Compound & Space group & Case & observed & Functional & Result \\
\hline
Ti4CN3 & No. 47 & under biaxial strain of +3% in the (001) plane & - & PBEsol & longest center-to-vertex distance in the Ti coordination polyhedron 2.172 Å; strain perpendicular to the (001) plane -1.724 % \\
Nb2TiTaO8 & No. 8 & lattice parameters set to Nb2TiVO8 values & - & r2SCAN & electronic density of states near the Fermi level (within about 0.4 eV) 0.155 states/eV per atom \\
GaAl2N3 & No. 8 & under biaxial strain of -0.75% in the (010) plane & - & LDA & electron band mass 0.28 m_0 \\
MoFe6Co & No. 187 & - & - & MACE-MPA-0 (machine-learned potential) & ΔHf 0.14 eV per atom \\
Mn2ZrPbO6 & No. 146 & - & - & MACE-MPA-0 (machine-learned potential) & min. optical phonon freq. at Γ (imag. as negative) 82.54 cm⁻¹ \\
zinc-blende BeO & - & under biaxial strain of +1.6% in the (111) plane & unstrained BeO (wurtzite, P63mc): band gap = 10.6 eV & PBE0@PBE & calculated smallest valence-to-conduction band gap at the same k-point 9.556 eV \\
LiCu3O2 & R-3m & - & - & SevenNet-l3i5 (machine-learned potential) & C11 88.08 GPa; C12 86.07 GPa; C13 74.75 GPa; C33 89.48 GPa; C44 7.29 GPa \\
Pb2InTaO6 & No. 87 & - & - & PBEsol & hole effective mass (harmonic mean over directions) 0.941 m_0 \\